First-principles data

Sc<sub>4</sub>PdNi<sub>2</sub>Cu [R-3m] (+1% biaxial strain in the (10-10) plane) was studied in r2SCAN meta-GGA (remark: without LO-TO splitting), where its top optical phonon equals 259 cm⁻¹.
Within DFT (PBEsol), Mg3Cu2In [P4/mmm] (-0.75% biaxial strain in the (001) plane) (remark: doubtful: the k-mesh, or the interpolation on it, may be too coarse; without LO-TO splitting) is found to have a top optical phonon of 263 cm⁻¹.
Within DFT (PBEsol), HP-bismuth oxide (remark: without LO-TO splitting) is found to have a top optical phonon of 539 cm⁻¹.
Within PET-OMat-S (machine-learned potential), ZrRuZn [P-62m] (remark: without LO-TO splitting) is found to have a top optical phonon of 218 cm⁻¹.
Within PET-OMat-S (machine-learned potential), TiNbMoZn [P4mm] (-1% uniaxial strain along [001]) (remark: without LO-TO splitting) is found to have a top optical phonon of 261 cm⁻¹.
Sr<sub>2</sub>YAgSe<sub>4</sub> [P2/m] was studied in r2SCAN meta-GGA (remark: without LO-TO splitting), where its top optical phonon equals 195 cm⁻¹.
Within r2SCAN meta-GGA, ScNb<sub>2</sub>Si [P4/mmm] (on the lattice of ScNb2Al) (remark: without LO-TO splitting) is found to have a top optical phonon of 315 cm⁻¹.
Within r2SCAN meta-GGA, Na<sub>2</sub>GeBr<sub>2</sub>Cl<sub>2</sub> [Cmmm] (+2% uniaxial strain along [010]) (remark: without LO-TO splitting) is found to have a top optical phonon of 210 cm⁻¹.
Within PET-OMat-S (machine-learned potential), YSc<sub>2</sub>AlN<sub>4</sub> [Cmmm] (remark: without LO-TO splitting) is found to have a top optical phonon of 625 cm⁻¹.
BaSrAu4Ag2Zn4 [C2/m] (at 3 GPa) was studied in r2SCAN meta-GGA (remark: without LO-TO splitting), where its top optical phonon equals 187 cm⁻¹.
Within DFT (PBEsol), HfCo<sub>5</sub> [Cmmm] (remark: without LO-TO splitting) is found to have a top optical phonon of 291 cm⁻¹.
Sc<sub>3</sub>Si<sub>5</sub> [P-62m] was studied in HSE06 hybrid DFT (remark: without LO-TO splitting), where its top optical phonon equals 434 cm⁻¹.
Within PET-OMat-S (machine-learned potential), YScAg<sub>2</sub> [Fm-3m] (remark: without LO-TO splitting) is found to have a top optical phonon of 170 cm⁻¹.
Within DFT (PBEsol), rubidium tetrachlorochromate(II) [I4/mmm] (remark: without LO-TO splitting) is found to have a top optical phonon of 271 cm⁻¹.
Within MACE-MPA-0 (machine-learned potential), FePd<sub>7</sub> [Fm-3m] (remark: without LO-TO splitting) is found to have a top optical phonon of 232 cm⁻¹.
Within SevenNet-0 (machine-learned potential), HfVSi<sub>2</sub>C<sub>4</sub> [P3m1] (remark: without LO-TO splitting) is found to have a top optical phonon of 816 cm⁻¹.
Within SevenNet-l3i5 (machine-learned potential), zinc-blende indium nitride (remark: without LO-TO splitting) is found to have a top optical phonon of 430 cm⁻¹. As measured, InN (F-43m) has a highest zone-centre phonon of 457 cm⁻¹ (film, Raman scattering).
LiSeO3F [C2/m] (on the lattice of LiSO3F) was studied in rVV10 (remark: without LO-TO splitting), where its top optical phonon equals 936 cm⁻¹.
Within HSE06 hybrid DFT, La<sub>3</sub>AuGa<sub>2</sub> [P4/mmm] (remark: without LO-TO splitting) is found to have a top optical phonon of 126 cm⁻¹.
Hg<sub>6</sub>S<sub>2</sub>SeTe<sub>3</sub> [P3m1] was studied in DFT (PBEsol) (remark: without LO-TO splitting), where its top optical phonon equals 251 cm⁻¹.
TiPt<sub>6</sub>Pd [P4/mmm] was studied in MACE-MPA-0 (machine-learned potential) (remark: without LO-TO splitting), where its top optical phonon equals 191 cm⁻¹.
Within r2SCAN meta-GGA, ScCuHfS<sub>4</sub> [Imma] (remark: without LO-TO splitting) is found to have a top optical phonon of 376 cm⁻¹.
Ga<sub>3</sub>PAsSb [Cm] was studied in PET-OMAD-S (machine-learned potential) (remark: without LO-TO splitting), where its top optical phonon equals 345 cm⁻¹.
Within DFT (PBEsol), LiBaSb [P4/nmm] (remark: without LO-TO splitting) is found to have a top optical phonon of 338 cm⁻¹.